DFT results

CoIrSi2 (Pmn21); DFT-LDA; average volume per atom 12.5 Å3/atom
ordered Mg0.5Zn0.5Hf2N3I (I4/mmm); PW91; average volume per atom 15.3 Å3/atom
Pt9Ni3Fe2Mn2 (I4/mmm); DFT (PBE); average volume per atom 14.2 Å3/atom
ordered Ba0.5Sr0.5TiO3 (R3m); DFT (PBEsol); average volume per atom 12.3 Å3/atom
AlGa2ScO6 (R3); SevenNet-0+D3(BJ) (machine-learned potential); average volume per atom 10.0 Å3/atom
Sn4Ni2CoAu (P2/m); DFT (PBE); average volume per atom 19.2 Å3/atom
In2Ga2As2BiSb (Pm); r²SCAN+D3(BJ)-ATM; average volume per atom 29.1 Å3/atom
sodium trisulfide (Cmc21); DFT (PBEsol); average volume per atom 20.5 Å3/atom
α-PbO (P4/nmm); DFT-LDA; average volume per atom 18.8 Å3/atom; vs lab value: volume 19.83 Å³/atom (295 K, diffraction)
Sc2O3 (R-3c); DFT (r2SCAN); average volume per atom 11.7 Å3/atom; vs lab value: Sc2O3 (Ia-3): volume 11.96 Å³/atom (diffraction)
SnPb2SeTe2 (P-3m1); PET-OMat-S (machine-learned potential); average volume per atom 32.8 Å3/atom
PdNiSi2 (Pmn21); DFT (PBEsol); average volume per atom 13.3 Å3/atom
K3TaNbSbO9 (Amm2); DFT (PBEsol); average volume per atom 12.6 Å3/atom
PdSeS (P212121); DFT (PBEsol); average volume per atom 20.0 Å3/atom
germanium dioxide (I4/mmm); MACE-MPA-0 (machine-learned potential); average volume per atom 14.4 Å3/atom; vs lab value: GeO2 (P42/mnm): volume 9.20 Å³/atom (diffraction)
ordered Sn0.5Ge0.5Sb2TeS3 (Cm); rev-vdW-DF2; average volume per atom 26.0 Å3/atom
ordered In0.5Al0.25Ga0.25S0.25Se0.75 (P3m1); r²SCAN+D3(BJ); average volume per atom 26.1 Å3/atom
La2YScO6 (Cm); DFT-LDA; average volume per atom 13.6 Å3/atom
ZrSiSe (P4/nmm); DFT (PBEsol); average volume per atom 17.9 Å3/atom; vs lab value: volume 18.30 Å³/atom (diffraction)
ordered Mg0.75Zn0.25Se0.75S0.25 (P4/mmm); DFT (PBEsol); average volume per atom 19.1 Å3/atom
GaIn5Se6 (Cm); r²SCAN+D3(BJ); average volume per atom 28.7 Å3/atom
ordered In0.4Al0.2Ga0.4As0.8Sb0.2 (Cm); DFT (PBEsol); average volume per atom 26.0 Å3/atom
HfZrS2Se2 (Cm); PBE+D3(BJ); average volume per atom 23.0 Å3/atom
ordered Al0.75In0.25As (P-43m); GFN1-xTB (tight binding); average volume per atom 22.6 Å3/atom